DFT (r2SCAN) run on Ba2Ag5AsSe5S in Cm finished: mean atomic volume = 25 Å³ per atom
DFT-PBEsol run on Cd4PbS5 in I4/mmm finished: DOS near EF (about ±0.2 eV) = 0.080 states/eV per atom, shear modulus (VRH average) = 34.54 GPa, E_VRH = 89.80 GPa, elastic tensor component C11 = 112.9 GPa, elastic tensor component C12 = 61.36 GPa, elastic tensor component C13 = 45.08 GPa
hybrid DFT (HSE06) run on LiAgGa2S4 in I-42m, +1.2% (001) biaxial strain finished: lattice strain perpendicular to the (001) planes = -1.270 %
r2SCAN+D3(BJ) run on Li3Au3HF5 in Cm (remark: doubtful: it includes the strain energy of another functional's geometry) finished: enthalpy of formation = -1.7 eV atom⁻¹
PET-MAD-S 1.6 (machine-learned potential) run on Cs2Ac2SeS3 in Pm finished: mean atomic volume = 35 Å³ per atom
PET-OMat-S+D3(BJ) (machine-learned potential) run on 3R-tungsten disulfide in R3m finished: lattice thermal conductivity (κxx + κyy + κzz)/3 at 300 K = 124.2 W/m-K, κph(300 K) perpendicular to the c axis = 185.1 W/m-K, c-axis κ_lat at 300 K = 2.594 W/m-K, average lattice thermal conductivity of the isotopically pure crystal at 300 K = 168.3 W/m-K [measured: WS2 (P63/mmc): thermal conductivity = 53 W/(m K) (bilayer), thermal conductivity = 124 W/(m K) (in the basal plane, 295 K), thermal conductivity = 2.9 W/(m K) (along c, 295 K, frequency-domain thermoreflectance)]
DFT (r2SCAN) run on Ag2HgGeTe3S in Cm finished: directionally averaged hole effective mass (harmonic mean) = 0.154 m_0, Γ-point frequency of the computational cell's topmost phonon branch = 362.0 cm^-1, ΔE_mix vs. I-42m Ag2HgGeS4 and I-42m Ag2HgGeTe4 = 9.344 meV atom⁻¹
DFT-PBEsol run on Sc3Ru3BP2 in P-62m finished: enthalpy of formation = -1.1 eV atom⁻¹
EAM (force field) run on Pt2Pd3 in I4/mmm, +1.5% biaxial strain in (110), no Poisson relaxation finished: frequency of the lowest Γ-point optical mode (negative values denote imaginary frequencies) = 54.60 cm^-1
HLE16 run on Cs2O8IBr in I-4m2 finished: calculated E_gap = 3.0 eV
DFT (r2SCAN) run on nickel digermanide in I4/mcm finished: calculated E_gap = 0.0 eV
MACE-MPA-0 (machine-learned potential) run on CaFeMnP2 in I-4m2 (remark: doubtful: it relaxed to a cell whose proportions differ from the given one's by over 8%; without LO-TO splitting) finished: highest phonon wavenumber at q = 0 (without LO–TO splitting) = 346 cm^-1